Computed values

## Ti6PdIn (Pm-3, #200)
r²SCAN results
volume: 17 Å^3/atom

## HoBiS3 (R3c, #161)
r²SCAN results
volume: 26 Å^3/atom

## LaIrSi-type BaPtAs
r2SCAN+rVV10 results
volume: 25 Å^3/atom

## Y2VO4(AsO4) (I-4m2, #119)
r2SCAN+U results
volume: 13 Å^3/atom

## Cu2MgSnTe4 (I-42m, #121)
r2SCAN+rVV10 results
volume: 30 Å^3/atom

## Pr2C2H (P21/m)
r²SCAN results
volume: 17 Å^3/atom

## BaAl2Sb2O7 (R32, #155)
HSE results
volume: 17 Å^3/atom

## Cu3TiO4 (P2/m, #10)
r2SCAN+U results
volume: 12 Å^3/atom

## Gd6MnPo2 (P-62m, #189)
r²SCAN results
volume: 30 Å^3/atom

## Cu2HgGeTe3S (Cm, #8)
HSE results
volume: 26 Å^3/atom

## CuAu-type CuGaS2
HSE results
volume: 19 Å^3/atom
experimental value: CuGaS2 (I-42d): volume = 18.72 Å³/atom (diffraction)

## ZrV3O9 (C2/c)
r²SCAN results
volume: 17 Å^3/atom

## YbNi2 (Fd-3m)
r²SCAN results
volume: 15 Å^3/atom
experimental value: volume = 14.91 Å³/atom (diffraction)

## rock-salt LaAs (Fm-3m, #225)
r2SCAN+rVV10 results
volume: 29 Å^3/atom
experimental value: volume = 28.72 Å³/atom (diffraction)

## AgCuAl2Te2Se2 (C2)
r2SCAN+rVV10 results
volume: 26 Å^3/atom

## In2GeS (I-42d)
HSE06+D3 results
volume: 27 Å^3/atom

## Li2HfS3 (C2/m, #12)
r²SCAN results
volume: 18 Å^3/atom

## Ni2PtGa (P4/mmm, #123)
r²SCAN results
volume: 12 Å^3/atom

## HfMoMn (Imma, #74)
r²SCAN results
volume: 16 Å^3/atom

## Ho6WO12 (R-3)
r²SCAN results
volume: 13 Å^3/atom
experimental value: volume = 13.48 Å³/atom (diffraction)

## Pr4AsS3 (R-3m, #166), non-spin-polarized
r²SCAN results
volume: 25 Å^3/atom

## Y2Ge (Pnma, #62)
r2SCAN+rVV10 results
volume: 26 Å^3/atom

## MgHgSn2P4 (I-4, #82)
r2SCAN+rVV10 results
volume: 25 Å^3/atom

## Ca12MgZn5 (Immm, #71)
r²SCAN results
volume: 32 Å^3/atom